Compound; Symmetry; Case; Functional; Remark; Result; experimental value
PdCoFe2; P-6m2; -; EAM (force field); -; "VRH shear modulus G 43.90 GPa; Young's modulus (Voigt–Reuss–Hill average) 120.3 GPa; elastic constant C11 221.9 GPa; elastic constant C12 152.1 GPa; elastic constant C13 99.04 GPa; elastic constant C33 250.0 GPa"; -
V2PrLaO6; P4/mmm; -; DFT (r2SCAN); -; "DOS near EF (about ±0.2 eV) 0.816 states/eV per atom; spin polarization near EF 100 %; largest single-site spin moment (m_max) 2.260 μ_B"; -
SnCu2Ag; Pmm2; under uniaxial strain of -2.25% in the [001] direction; PET-OMat-S (machine-learned potential); -; atomic volume 16.2 Å^3/atom; -
HgCdSSe; P3m1; +1% equibiaxial strain in (0001); DFT-LDA; -; "a 4.223 Å; lattice parameter c 6.783 Å; density 6.721 g/cc; nearest-neighbor distance averaged over all atoms 2.550 Å; minimum first-shell distance around Se 2.611 Å; largest Se–ligand distance in the first coordination shell 2.625 Å"; -
In2CaSe4; Aem2; -; DFT (PBE); -; electron effective mass 0.20 mₑ; -
ordered Ga0.5Al0.5Sb; R3m; +0.5% equibiaxial strain in (0001); PBE+D3; -; "strain energy Es 0.501 meV per atom; mean in-plane stress σ∥ (positive = tensile) 0.550 GPa"; -
Ti3Sr2BaO9; P-3m1; +1% equibiaxial strain in (0001); rigid-ion Morse (force field); -; atomic volume 12.5 Å^3/atom; -
ordered TiGe0.5Si1.5; P2/c; -1% equibiaxial strain in (001); PET-OMat-S (machine-learned potential); -; "strain energy Es 2.453 meV per atom; mean in-plane stress σ∥ (positive = tensile) -2.744 GPa"; -
bcc elemental rubidium; -; -; optB88-vdW; -; bulk modulus B0 5 GPa; bulk modulus 2.46 GPa (bcc (Rb-I), powder, 300 K, x-ray diffraction)
ReMoSe4; -; 2D form, uniaxial strain εyy = -0.8%, y in-plane and ⊥ shortest lattice vector; DFT (r2SCAN); -; DOS near EF (about ±0.2 eV) 0.458 states/eV per atom; -
AuHf2; I4/mmm; -; revPBE; without LO-TO splitting; highest Γ-point phonon frequency 165 1/cm; -
AlLa3O6; R32; -; SevenNet-l3i5 (machine-learned potential); -; formation enthalpy -3.25 eV atom⁻¹; -